First-principles data

We ran PET-MAD-S 1.6 (machine-learned potential) on BiSbS₃ (space group #12) (remark: doubtful: it includes the strain energy of another functional's geometry) and found that its formation energy from the elements is -0.32 eV/atom.
We ran HSE06 on α-quartz GeO₂ (space group #152) and found that its calculated VBM–CBM gap is 5.34 eV. Experiment gives it a band gap of 6.6 eV (hexagonal, quartz type).
We ran BLYP on α-V2O5 (space group Pmmn) (remark: doubtful: it relaxed to a cell whose proportions differ from the given one's by over 8%) and found that its atomic volume is 14.6 A^3/atom. Experiment gives it a volume of 12.65 Å³/atom (diffraction).
When delta2-MoN (+0.75% uniaxial strain along [0001]) is calculated with SevenNet-l3i5 (machine-learned potential), the atomic volume is 10.2 A^3/atom. Experimentally, unstrained MoN (P63mc) has a volume of 10.01 Å³/atom (diffraction).
We ran PBEsol on Na₂CuF₄ (space group #14) (-1.5% biaxial strain in the (100) plane) and found that its net magnetization is 0.14 μB per atom.
When TiTaO₄ (space group #65) is calculated with CHGNet 0.3.0 (machine-learned potential), the atomic volume is 11.5 A^3/atom.
We ran PBE on α-Co (started as hcp) (remark: doubtful) and found that its average Fermi velocity is 3.359 10⁵ m/s.
When Sb₂SSeTe (space group #160) is calculated with PBE+D3(BJ) (remark: doubtful), the orientationally averaged effective hole mass (harmonic average) is 0.192 m₀.
When Pt₃TeSSe₄ (space group #8) is calculated with PBE (remark: doubtful: it includes the strain energy of another functional's geometry), the formation energy from the elements is -0.33 eV/atom.
When CdZn₅O₆ (space group #8) (+2.4% biaxial strain in the (100) plane) is calculated with PET-MAD-S 1.6 (machine-learned potential), the atomic volume is 12.7 A^3/atom.
We ran HSE06@PBE on GaN (-0.5% uniaxial strain along [11-20]) and found that its calculated VBM–CBM gap is 2.92 eV. Experimentally, unstrained GaN (wurtzite, P63mc) has a band gap of 3.51 eV (2 K).
We ran PBEsol on NiO (space group #186) (on the lattice of ZnO) and found that its net magnetization is 0.97 μB per atom.
We ran PBEsol on ScB₄As₅ (space group #160) and found that its calculated VBM–CBM gap is 0.00 eV.
When NiAg₂O₄ (space group #88) is calculated with PET-OMAD-S (machine-learned potential), the incompressibility is 123 GPa.
We ran rigid-ion Morse (force field) on wurtzite MgO (-0.8% uniaxial strain along [1-100]) and found that its atomic volume is 12.1 A^3/atom. Measurements on unstrained MgO (Fm-3m) find a volume of 9.34 Å³/atom (diffraction).
We ran LAK on MoSnTe4 (space group P3m1) and found that its electronic density of states near the Fermi level (within about 0.2 eV) is 0.569 states/eV per atom.